formula & space group & method & local spin moment on Co [μ_B] & lab value \\
\hline
B20 cobalt monosilicide & - & PBE0 & 1.17 & - \\
cobalt monophosphide (CoP) & Pnma & OFR2 & 0.00 & - \\
Co$_{3}$YB$_{2}$ & P6/mmm & vdW-DF-cx & 0.00 & - \\
cubic cobalt diselenide & Pa-3 & r²SCANh & 1.27 & - \\
CoS2 & Pa-3 & DFT-HSE06 & 1.04 & ordered moment 0.85 μB (for Co, neutron diffraction) \\
rock salt cobalt(II) oxide & Fm-3m & DFT-PBE & 2.34 & ordered moment 3.864 μB (for Co, 100 K, neutron powder diffraction) \\